PBE+D3(BJ) run on W4S3Se5 [P3m1], P3m1 ordering, 25% unlike pairs finished: volumetric mass density = 8.978 g cm⁻³, nearest-neighbor distance averaged over all atoms = 2.483 Å, a = 3.231 Å, c-axis length = 25.09 Å
PET-OMat-S (machine-learned potential) run on Cs2MoNaF6 [Fm-3m], biaxially strained by -2.4% in the (111) plane finished: lowest zone-center optical phonon frequency (negative if imaginary) = 66.27 cm^-1
PBE+D3(BJ) run on Ga2AlB3N6 [Amm2], at 3 gigapascals finished: a = 6.148 Å, b = 2.763 Å, c-axis length = 15.16 Å, volumetric mass density = 3.650 g cm⁻³, nearest-neighbor distance averaged over all atoms = 1.562 Å, minimum first-shell coordination distance d_min of Al = 1.699 Å
DFT-PBE run on Pr5Fe2Ga3 [Cmcm] finished: volume = 24.8 A^3/atom
DFT-r2SCAN run on Zr2Fe3Ge [P63/mmc], biaxially strained by -2.4% in the (0001) plane finished: volume = 14.5 A^3/atom
vdW-DF-C09 run on 2H-aluminium nitride, at 3 gigapascals finished: volume = 10.4 A^3/atom [observed: AlN (P63mc) at ambient pressure: volume 10.43 Å³/atom (diffraction)]
DFT-r2SCAN run on Ti2Mo2CN [I-4m2] finished: mean density of states in a window of roughly ±0.2 eV centred on E_F = 0.799 states/eV per atom
DFT-r2SCAN run on fcc palladium finished: mean density of states in a window of roughly ±0.2 eV centred on E_F = 2.062 states/eV per atom, mean Fermi speed = 2.925 10⁵ m/s, Hill-averaged shear modulus G_H = 42.19 GPa, Young's modulus E in the Hill approximation = 117.7 GPa, energy relative to hcp = -39.87 meV/atom, VRH Poisson's ratio = 0.395 [observed: shear modulus 43.44 GPa (fcc (A1)), Young's modulus 112 GPa (fcc, 298 K), Poisson's ratio 0.39 (fcc)]
PBE+U run on Eu5Zn5In [P-6m2] finished: enthalpy of formation = -0.27 eV atom⁻¹
SevenNet-l3i5 (machine-learned potential) run on Na4LiF5 [R-3m], +1% uniaxial strain along [0001], other dimensions held finished: E(ε) − E(0) = 0.323 meV/atom, axial stress under uniaxial loading (tensile positive) = 0.859 GPa
DFT-PBEsol run on SrFe2TiO6 [R32] (remark: not the ground state; doubtful) finished: spin polarization near the Fermi level = -54.65 %
RPBE run on VNBr, sheet finished: highest spin magnetic moment among all atomic sites = 1.369 μB
PBE+D3(BJ) run on Sc2TeSe [P3m1] finished: volume = 23.9 A^3/atom
PET-MAD-S 1.6 (machine-learned potential) run on SiGe [Cm], [010]–[001] shear strain: +4.5% finished: E(ε) − E(0) = 5.987 meV/atom, stress in shear = 1.979 GPa
RPBE run on LaFe4P12 [Im-3], -1.6% uniaxial strain along [111] finished: mean density of states in a window of roughly ±0.4 eV centred on E_F = 0.303 states/eV per atom
DFT-PBEsol run on FeIrCdPb [P4mm] finished: enthalpy of formation = 0.50 eV atom⁻¹